When 3R-ZrCl₂ [R3m, #160] is calculated with r2SCAN+D3, the ΔH_f is -2.02 eV/atom. Measurements on ZrCl2 (phase not stated) find a formation enthalpy of -502 kJ/mol (298.15 K).
We ran revPBE on BaMn₂P₂ [I4/mmm, #139] and found that its spin moment at the Mn site is 3.13 Bohr magnetons. Experimentally, it has an ordered moment of 4.2 μB (ThCr2Si2-type tetragonal, powder, for Mn, neutron diffraction).
We ran OFR2 on hexagonal Fe₂P and found that its average volume per atom is 10.8 Å^3/atom. In experiments on it, the volume is 11.42 Å³/atom (85 K, diffraction).
We ran QSGW on foordite (SnNb₂O₆) (structure from r2SCAN relaxation) and found that its theoretical direct band gap is 3.66 eV.